Simulation summary

Ti2AlC MAX phase was studied in PW91, where its density of states within about 0.2 eV of the Fermi level equals 0.338 states/eV per atom.
Ga3Al2InSb6 (Cm) (-1.6% uniaxial strain parallel to [100]) was studied in PET-OMat-S (machine-learned potential), where its volume equals 24.7 Å³ per atom.
Ga2AlAs3 (P6_3mc) was studied in PBEsol+D3(BJ), where its calculated smallest direct gap equals 0.882 eV.
InAl5P6 (P3m1) was studied in MACE-MPA-0+D3(BJ) (machine-learned potential), where its energy of formation equals -0.49 eV per atom.
Within DFT (PBEsol), cubic LAO ((001) in-plane biaxial strain of -0.5%) is found to have a volume of 10.6 Å³ per atom. As measured, unstrained LaAlO3 (Pm-3m) has a volume of 11.11 Å³/atom (diffraction).
AuAg9In2 (P4/mmm) (-1.2% biaxial strain in the (100) plane) was studied in DFT (LDA) (remark: doubtful), where its density of states within about 0.4 eV of the Fermi level equals 0.256 states/eV per atom.
Within GLLB-SC, ordered Cd0.5Zn0.5MoO4 (P2) is found to have a mean electron mass of 1.92 electron masses.
Co2PBi (P-6m2) was studied in DFT (r2SCAN), where its density of states within about 0.2 eV of the Fermi level equals 0.387 states/eV per atom and its mean Fermi velocity equals 5.291 10⁵ m/s.
AuCuSnBi (P3m1) was studied in DFT (PBEsol), where its calculated band gap equals 0.00 eV.
HfRhGe (P-62m) (at 2 GPa) was studied in DFT (r2SCAN), where its lattice constant a equals 6.547 Å, its lattice constant c equals 3.901 Å, its density equals 12.18 g/cm³, its mean distance to the nearest neighbour equals 2.595 Å, its shortest distance from Ge to its first shell of neighbours equals 2.508 Å and its longest distance from Ge to its first shell of neighbours equals 2.787 Å. In the lab, HfRhGe (P-62m) at ambient pressure shows a = 6.591, c = 3.882 Å (X-ray powder diffraction).
Within GFN1-xTB (tight binding), molybdenum sulfide selenide (C2/m) ((100) in-plane biaxial strain of -1%) (remark: doubtful: it relaxed to a cell whose proportions differ from the given one's by over 8%) is found to have a mean electron mass of 1.22 electron masses.
Within DFT (PBE), rutile iridium oxide (-1% uniaxial strain parallel to [001]) is found to have a lattice constant a of 4.556 Å, a lattice constant c of 3.159 Å, a density of 11.36 g/cm³, a mean distance to the nearest neighbour of 1.982 Å, a shortest distance from O to its first shell of neighbours of 1.982 Å and a longest distance from O to its first shell of neighbours of 2.008 Å. In experiments on unstrained IrO2 (P42/mnm), a = 4.498 Å (powder, X-ray diffraction) and the density is 11.7 g/cm³.
Ti4PdPt3Sn4 (P-43m) was studied in PET-MAD-S 1.6 (machine-learned potential), where its volume equals 19.7 Å³ per atom.
Within hybrid DFT (HSE06), Sc4Ga3BN8 (Pm) (at p = 6 GPa) is found to have a calculated smallest direct gap of 3.549 eV.
Sc5Co3Pt6Al7 (P-6) was studied in DFT (PBE), where its largest spin moment on one atom equals 0.000 μB.
Within DFT (LDA), a sheet of GeSb2Se4 (remark: doubtful) is found to have an electron affinity of 4.95 eV.